At the HSE12s level, a (11-20)-oriented surface of ordered LiBa0.5Sr0.5Bi [#164] (d_slab = 4.9 Å) shows a calculated E_g^dir of 0.925 eV.
At the r²SCAN+SOC level, a neutral Si vacancy (site 1 of 3) in La2RuNi3Si4 [P-4m2] (30-atom cell) shows a density of electronic states g(E) within roughly 0.4 eV on either side of the Fermi level of 0.510 states/eV per atom.
At the vdW-DF-cx level, a (100)-oriented surface of ordered MgSn0.5Si0.5P2 [#82] (d_slab = 14.5 Å) shows a calculated E_g^dir of 1.120 eV.
At the PBEsol level, a (010)-oriented surface of CoFeSi [#62] (d_slab = 7.4 Å) shows a vacuum work function of 4.96 eV.
At the PBEsol level, the point defect Pt_Au in BiAuRb2 [#63] (1 out of 8) shows a substitution energy E_sub of 0.91 eV.
According to PBEsol+DMFT, Rh2Ir3 [#139] has a largest lasting magnetic moment of any d shell in the paramagnetic regime of 0.096 Bohr magnetons and a largest instantaneous d-electron local moment of 1.299 Bohr magnetons.
At the HSE06 level, a slab cut parallel to the (001) plane of Au5Pd4 (approx. thickness: 12 Å, orientation: {100} (parent cubic basis)) shows a vacuum work function of 5.15 eV.
At the r²SCAN+rVV10 level, the point defect S_O (site 3 of 3) in Pb2NaO6I [#14] (1 out of 24) (remark: doubtful: it includes the strain energy of another functional's geometry) shows a substitution energy E_sub of 2.52 eV.
According to DD-r²SCANH, 3R-CuScO2 has a calculated maximum gap around the Fermi energy of 3.958 eV and a calculated gap between the highest occupied and lowest unoccupied levels of 3.958 eV. In the lab, it shows an optical gap of 3.88 eV (3-layer polytype, powder, UV-vis absorption spectra).
According to r2SCAN, the point defect Te_Si⁰ in Sc8Si3Te4Se [#166] (32-atom supercell, referenced to the pure elements) has an energy of formation of -0.91 eV.
According to optPBE-vdW, a (10-10)-oriented surface of SnInBr3 [#148] (d_slab = 4.5 Å) (remark: doubtful: it includes the strain energy of another functional's geometry) has a specific surface energy of 0.15 J/m2.
At the PBEsol level, a neutral N interstitial in Sr2Cu3Al6 [P31m] (33-atom cell, from the pure elements) shows an energy of formation of -1.26 eV.
According to LDA, a (110)-oriented surface of Zn2NbMg [#123] (d_slab = 6.2 Å) (remark: doubtful: it includes the strain energy of another functional's geometry) has a specific surface energy of 1.70 J/m2.
According to r2SCAN, RhRu5Ta6 [#12] has a density of electronic states g(E) within roughly 0.4 eV on either side of the Fermi level of 0.594 states/eV per atom.
According to N12, the point defect Sb_In⁰ (site 5 of 6) in In6P4AsSb [#156] (36-atom supercell, referenced to the pure elements) has an energy of formation of 1.63 eV.
At the PBEsol level, a neutral O vacancy in scheelite-type ScVO4 [I41/a] (24-atom cell, from the pure elements) shows an energy of formation of 4.66 eV.
According to GAM, the point defect F_i⁰ in ordered InSe0.875S0.125 [#156] (periodic cell with 48 atoms) (remark: doubtful: the moment doesn't fit the electron count, so bands are partly filled on this k-mesh) has a calculated maximum gap around the Fermi energy of 0.392 eV and a calculated gap between the highest occupied and lowest unoccupied levels of 0.000 eV.
According to r2SCAN, the (110) surface of Fe2Al [I41/amd] (3.8 Å film) has a net spin moment of 1.83 μB per atom.
At the SG4 level, the point defect Hf_Sr in RhSrBaGe [#160] (1 out of 7) (remark: doubtful) shows a substitution energy E_sub of 0.67 eV.
At the r2SCAN level, a (110)-oriented surface of GaAu2Mn [#225] (d_slab = 6.7 Å) shows a vacuum work function of 4.58 eV.
According to HSE06, the point defect V_S⁰ (site 1 of 3) in Sn3TiS6Se2 [#5] (24-atom supercell, referenced to the pure elements) (remark: doubtful: it includes the strain energy of another functional's geometry) has an energy of formation of 1.04 eV.
At the rVV10 level, a 2D sheet of VOF3 [#36] (1 layer thick) shows a calculated E_g^dir of 3.109 eV.
According to SevenNet-0 (machine-learned potential), a (010)-oriented surface of Ca6O5F [#12] (d_slab = 10.1 Å) has a specific surface energy of 0.80 J/m2.
According to PBEsol, the point defect Ta_Nb (site 3 of 3) in a sheet of ReNb3Se8 (1 out of 9) has a density of electronic states g(E) within roughly 0.4 eV on either side of the Fermi level of 0.429 states/eV per atom, a cell spin magnetic moment of 0.000 Bohr magnetons and a highest spin moment of any atom of 0.000 Bohr magnetons.
According to HSE06, a (001)-oriented surface of monoclinic Y2O3 [#12] (d_slab = 5.6 Å) has an electron affinity of 1.48 eV. Measurements on Y2O3 (Ia-3) find an electron affinity of 1.84 eV.
At the r²SCAN+D3(BJ) level, InCuRhZr [#216] shows a formation energy per atom of -0.53 eV per atom.
According to r²SCAN+rVV10, a 2D sheet of ordered GaSe0.75S0.25 [#12] (3 ML) has a cleavage energy E_cl of 0.26 J/m2.
According to r2SCAN, V3Se2S2 [#8] has an average volume per atom of 16.9 A^3/atom.
At the r2SCAN level, a (110)-oriented surface of Ag4Au [#87] (d_slab = 9.1 Å) shows a calculated band gap of 0.00 eV.
At the PBEsol level, a slab cut parallel to the (010) plane of Ag2RbCl3 (~8 Å thick, indexed on the ordered crystal's axes, outermost Ag replaced by Cu) shows an electron affinity of 3.51 eV.
At the r2SCAN level, the point defect Sr_In in InCuTe2 [#122] (1 out of 8) shows a calculated maximum gap around the Fermi energy of 0.444 eV and a calculated gap between the highest occupied and lowest unoccupied levels of 0.000 eV. As measured, undoped InCuTe2 (I-42d) has a band gap of 0.95 eV.
According to PBEsol, a (10-11)-oriented surface of Ti2Al2BaO8 [#147] (d_slab = 4.1 Å) has an electron affinity of 2.41 eV.